First-principles data

Calculations on Ga2S2Se [Cc, No. 9] (-2% (001) biaxial strain) with hybrid DFT (HSE06) yield an atomic volume of 23 Å³/atom.

Calculations on SiBiSe3 [R-3, No. 148] with PET-OMat-S+D3(BJ) (machine-learned potential) (remark: without LO-TO splitting) yield a highest-frequency Γ mode without LO–TO splitting of 533 cm-1.

With DFT-PBEsol, we obtain for CsK3RbF5 [Cm, No. 8] a static dielectric constant κ of 8.

With hybrid DFT (HSE06), we obtain for CoAsS [Pmn2_1, No. 31] (sheared by +1.2% between the [010] and [001] axes) a calculated Eg (direct) of 1.750 eV.

With hybrid DFT (HSE06), we obtain for Y4Sc2WO12 [P1, No. 1] a calculated density of 5.623 g/cm3, a mean nearest-neighbor separation of 2.034 Å, a cell length a of 6.269 Å, a unit-cell parameter b of 6.299 Å, a c of 6.395 Å and an average bond length from Sc to its 6 closest atoms of 2.170 Å.

With r2SCAN+SOC, we obtain for LaInO3 [P6_3/mmc, No. 194] (-3% [11-20] uniaxial strain, lateral dimensions fixed) a calculated energy gap of 2.8 eV.

Calculations on PbSi3CGe3 [Pmm2, No. 25] (+1.2% (100) biaxial strain) with PET-MAD-S 1.6 (machine-learned potential) yield a lowest zone-centre optic mode frequency (negative when imaginary) of 80.29 cm-1.

Calculations on LaAuSeTe [R-3m] with r2SCAN+SOC yield a calculated energy gap of 0.0 eV.

With N12, we obtain for Sr2SH2 [I4/mmm] (remark: without LO-TO splitting) a highest-frequency Γ mode without LO–TO splitting of 1003 cm-1.

Calculations on CuGaTeS [Cc, No. 9] with AM05 yield a conduction-band effective mass of 0.09 m₀.

Calculations on GeSi7C8 [R3m, No. 160] with DFT-PBEsol yield a conduction-band effective mass of 0.49 m₀.

With GAM, we obtain for Sb2Al3P5 [I-4m2, No. 119] (3 GPa) a density of states within about 0.2 eV of the Fermi energy of 0.154 states/eV per atom.

With PET-OMat-S (machine-learned potential), we obtain for Au2AgNiIn2 [C2, No. 5] (+3% (010) biaxial strain) an E_strain of 9.835 meV atom⁻¹ and an average in-plane stress (tensile positive) of 2.543 GPa.

Calculations on GaAl2N2P [P3m1] (-2.25% uniaxial strain along [11-20]) with DFT (r2SCAN) yield an atomic volume of 14 Å³/atom.

With hybrid DFT (HSE06), we obtain for Rb2SeBr4 [I4/mmm, No. 139] an atomic volume of 40 Å³/atom.

With GFN1-xTB (tight binding), we obtain for InGaN2 [R-3m] (-0.8% biaxial strain in the (10-10) plane) an E_strain of 1.096 meV atom⁻¹ and an average in-plane stress (tensile positive) of -1.746 GPa.

With r2SCAN+rVV10, we obtain for Cu2MgSiS4 [Pc, No. 7] a conduction-band effective mass of 0.26 m₀.

Calculations on Hf3TaPd2Si4 [Cm] with DFT-PBEsol yield an atomic volume of 16 Å³/atom.

Calculations on In3AlP2Sb2 [P3m1, No. 156] with MACE-MPA-0 (machine-learned potential) yield a ΔEf of -0.2 eV per atom.

With hybrid DFT (HSE06), we obtain for SiGe7 [P-4m2, No. 115] (uniaxial [110] strain of -1%) a mean transverse normal strain of 0.265 %.

With DFT-PBEsol, we obtain for rhombohedral Ni3C an atomic volume of 9 Å³/atom.

With HSE06+D3(BJ), we obtain for MgPt3O8 [R-3m, No. 166] a Voigt–Reuss–Hill shear modulus of 48.78 GPa, a VRH-averaged elastic modulus E of 123.5 GPa, an elastic constant C11 of 343.6 GPa, an elastic constant C12 of 97.08 GPa, an elastic constant C13 of 28.85 GPa and an elastic constant C33 of 63.89 GPa.

Calculations on KRbZnSnTe4 [I222, No. 23] with DFT (r2SCAN) yield a calculated density of 4.865 g/cm3, a mean nearest-neighbor separation of 2.944 Å, a cell length a of 7.196 Å, a unit-cell parameter b of 8.806 Å, a c of 8.823 Å and an average bond length from Rb to its 10 closest atoms of 3.717 Å.

With DFT-PBEsol, we obtain for CaAu2As2 [I4/mmm] a lowest zone-centre optic mode frequency (negative when imaginary) of 41.07 cm-1.

With DFT-PBEsol, we obtain for Si3GeC4 [P-43m, No. 215] a ΔEf of -0.1 eV per atom.

Calculations on Cd2ScZn [F-43m] with DFT-PBEsol (remark: doubtful: two programs disagree under PBEsol) yield an intrinsic resistivity at 300 K of 14 μΩ-cm.

With PET-OMat-S (machine-learned potential), we obtain for Nb10CoRh [C2/m, No. 12] an atomic volume of 17 Å³/atom.

With hybrid DFT (HSE06), we obtain for Cu3Au-type HfPt3 (-2.25% (001) biaxial strain) an atomic volume of 16 Å³/atom. In the lab, unstrained HfPt3 (P63/mmc) shows a volume of 15.83 Å³/atom (diffraction).

Calculations on Ca4TaNbAs6 [C2, No. 5] with PET-OMat-S (machine-learned potential) (remark: without LO-TO splitting) yield a highest-frequency Γ mode without LO–TO splitting of 258 cm-1.

Calculations on ZrHfZn [I4mm] with hybrid DFT (HSE06) yield a calculated energy gap of 0.0 eV.

Calculations on Cu2MnI4 [I-42m, No. 121] with TASK yield a net magnetization of 0.0 μB/atom.

Calculations on GeSi2 [I-4m2, No. 119] (uniaxial [001] strain of +1.2%) with PBEsol on HSE06 bands + spin-orbit coupling yield a hole mobility at 300 K averaged over x, y and z of 2518 cm²/(V s), a hole mobility along the stress direction at 300 K of 2218 cm²/(V s) and a mean hole mobility transverse to the applied stress at 300 K of 2667 cm²/(V s).